When BeZnPb2SbPAs2 in P1, no. 1 is calculated with r2SCAN+SOC, the V/N is 25.6 A^3/atom.

When intermetallic MoRu3Cu2 in P4/mmm, no. 123 is calculated with r²SCAN, the V/N is 13.3 A^3/atom.

When Cs2POF5 in I4mm, no. 107 is calculated with SevenNet-l3i5 (machine-learned potential), the V/N is 20.5 A^3/atom.

We ran HSE on BaMgAg2V2O8 in P-3 (+0.75% uniaxial strain along [1-100]) and found that its V/N is 13.7 A^3/atom.

We ran r²SCAN on CsNaLiTaS4 in I-4, no. 82 (external pressure of 1 GPa) and found that its V/N is 26.8 A^3/atom.

When Zr2TiSb in P4/mmm is calculated with GGA-PBEsol, the V/N is 19.8 A^3/atom.

When the vanadium cobalt telluride VCo3Te4 in P-43m, no. 215 is calculated with rSCAN, the V/N is 22.2 A^3/atom.

We ran r²SCAN on cubic diamond (carbon) (ε_[111] = -1.2%, uniaxial) and found that its V/N is 5.6 A^3/atom. When unstrained C (Fd-3m) is measured, the volume is 5.67 Å³/atom (293 K, diffraction).